Formula; Space group; Case; measured; Theory; Remark; Result
indium telluride InTe; #225; -2.4% biaxial strain in the (111) plane; -; HSE; "doubtful: the k-mesh, or the interpolation on it, may be too coarse; without LO-TO splitting"; highest zone-center phonon 86 cm-1
CuAu3Ag8; C2/m; -; -; SOGGA; -; density of states within about 0.4 eV of the Fermi level 0.252 states/eV per atom
Al4NP2As; Pmm2; -; -; r²SCAN+D3(BJ)-ATM; doubtful; "mean electronic relative permittivity 7.702; long-wavelength refractive index (mean over directions) 2.775"
beryllium oxide BeO; #87; -; BeO (P63mc): volume = 6.90 Å³/atom (diffraction); r²SCAN+D3(BJ); -; volume 7.9 Å³/atom